Q: What does PBEsol give for Nb substituting for Hf in C14 HfFe2 (space group P63/mmc) (1 in 12)?
A: The substitution energy is 0.63 eV.

Q: What does HSE06 give for AlN (space group Fm-3m)?
A: The longitudinal wave velocity of the polycrystalline aggregate is 12.03 km/s, the isotropic aggregate V$_S$ is 7.605 km/s and the θ$_D$^el is 1236 K.
In the lab, AlN (P63mc) shows a longitudinal speed of sound of 11.27 km/s, a transverse speed of sound of 6.396 km/s (single crystal, average of measured single-crystal elastic constants) and a Debye temperature of 966 K (single crystal, from elastic constants, average of measured single-crystal elastic constants).

Task: estimate the rev-vdW-DF2 result for ZrGeSSe$_3$ (space group Cmc2$_1$) (remark: doubtful: it includes the strain energy of another functional's geometry).
Answer: formation enthalpy -0.86 eV per atom

Task: estimate the r2SCAN result for neutral V$_{\mathrm{Li}}$ in LiMgFeO$_3$ (space group C2) (periodic cell with 36 atoms).
Answer: mean radial shift ⟨Δr⟩ of the defect's first neighbours (negative if inward) 0.087 Å and largest host-atom relaxation distance 0.134 Å